Calculations on W5Mo2C7 [Cm] (under uniaxial strain of +1.2% in the [001] direction) with DFT-r2SCAN yield a N(E) within ~0.4 eV of EF of 0.159 states/eV per atom, an E_strained − E_unstrained of 3.160 meV atom⁻¹ and a stress along the uniaxial loading direction (positive for tension) of 7.903 GPa.
With DFT-PBE, we obtain for double perovskite Ba2NiMoO6 (at 4 GPa) a volume per atom of 13.0 Å³/atom. Experiment gives Ba2NiMoO6 (Fm-3m) at ambient pressure a volume of 13.03 Å³/atom (diffraction).
With PET-OMat-S+D3(BJ) (machine-learned potential), we obtain for ordered Hf0.5Zr0.5Se2 [I-4m2] (under uniaxial strain of +3% in the [001] direction) an E_strained − E_unstrained of 2.763 meV atom⁻¹ and a stress along the uniaxial loading direction (positive for tension) of 1.177 GPa.
Calculations on ordered Ga0.5Al0.5N [Pmn2_1] with PW91 yield a calculated VBM–CBM gap of 2.75 eV.
Calculations on cubic perovskite SrZrO3 (at 4.5 GPa) with rigid-ion Morse (force field) yield an arithmetic mean of the Voigt and Reuss shear moduli of 106.9 GPa, a VRH Young's modulus of 273.3 GPa, a stiffness matrix element C11 of 451.7 GPa, a stiffness matrix element C12 of 81.90 GPa, a stiffness matrix element C44 of 72.88 GPa and a VRH Poisson's ratio of 0.278. Measurements on SrZrO3 (Pnma) at ambient pressure find a Poisson's ratio of 0.25. Measurements on SrZrO3 (perovskite, Pnma) at ambient pressure find a Young's modulus of 170 GPa.
Calculations on Cd3InScO6 [R3m] with DFT-r2SCAN yield a hole effective mass (harmonic mean over directions) of 1.221 m0.
With DFT-PBEsol, we obtain for PtGa2 [I4/mcm] (remark: doubtful: it includes the strain energy of another functional's geometry) a formation energy of -0.46 eV per atom.
Calculations on CdCu2 [I4/mmm] with PET-OMat-S (machine-learned potential) yield a formation energy of 0.06 eV per atom. When CdCu2 (MgZn2 type (C14), P63/mmc) is measured, the formation enthalpy is -6.4 kJ/mol (298 K).
Calculations on K3Cl2I [P-6m2] (at 4 GPa) with DFT (LDA) yield a volume per atom of 27.7 Å³/atom.
With DFT-r2SCAN, we obtain for Ta3Nb2VN6 [P3] (-1.2% biaxial strain in the (0001) plane) a volume per atom of 10.9 Å³/atom.
With DFT-PBEsol, we obtain for FeCoPdAu [Pmmm] a volume per atom of 13.5 Å³/atom.
With DFT (LDA), we obtain for MnAl4 [Im-3m] a maximum site-projected spin moment of 0.585 Bohr magnetons.
With DFT-r2SCAN, we obtain for B2NP [C2/m] a hole effective mass (harmonic mean over directions) of 0.610 m0.
Calculations on orthorhombic RuB2 (+1.6% biaxial strain parallel to (001)) with DFT-r2SCAN yield a lattice constant a of 2.917 Å, a lattice constant b of 4.715 Å, a lattice parameter c of 4.011 Å, a density ρ of 7.386 g/cc, a mean distance to the closest neighbouring atom of 1.962 Å and a shortest Ru–neighbor distance in the first coordination shell of 2.154 Å. Experiment gives RuB2 (Pmmn) a = 2.865 Å (neutron powder diffraction, on the paper's own axes). Experiment gives unstrained RuB2 (Pmmn) a density of 7.567 g/cm³ (X-ray).
Calculations on CaZn2Ga2 [P4/nmm] with DFT-PBE yield a density ρ of 5.278 g/cc, a mean distance to the closest neighbouring atom of 2.673 Å, a lattice constant a of 4.197 Å, a lattice parameter c of 11.08 Å and a Ca-site bond length averaged over the 16 nearest neighbours of 3.346 Å.
Calculations on α-MnTe [P6_3/mmc] with DFT-PBE (remark: doubtful: the gap is so narrow that the bands may be crossed or inverted) yield a calculated VBM–CBM gap of 0.04 eV. Experiment gives MnTe (P63/mmc) a band gap of 1.3 eV (roughly, an indirect gap, at liquid-helium temperature, on a bulk sample).
With MS2, we obtain for Mn6MgInC2 [Fm-3m] (ferromagnetic order) a calculated VBM–CBM gap of 0.00 eV.
With GW (G₀W₀@PBE), we obtain for Sc2InN3 [P-3m1] a calculated VBM–CBM gap of 2.05 eV.
With DFT-PBE, we obtain for ordered Mg0.5Zn0.5O [P3m1] a lattice constant a of 3.298 Å, a lattice parameter c of 20.87 Å, a density ρ of 4.112 g/cc and a mean distance to the closest neighbouring atom of 1.996 Å.
With rev-vdW-DF2, we obtain for MnCl2 [C2/m] (under uniaxial strain of +2% in the [100] direction) a volume per atom of 22.3 Å³/atom.
Calculations on LaMnPS [P4/nmm] with DFT-PBEsol yield a volume per atom of 17.9 Å³/atom.
With PET-MAD-S 1.6 (machine-learned potential), we obtain for ScAuGa [P63mc] (+1.6% biaxial strain in the (0001) plane) a volume per atom of 18.6 Å³/atom.
Calculations on Ti4CN3 [Pmmm] (-1% biaxial strain in the (010) plane) with DFT (LDA) yield a volume per atom of 9.1 Å³/atom.
Calculations on NbTaC [P3m1] with SevenNet-l3i5 (machine-learned potential) yield a formation energy of -0.58 eV per atom.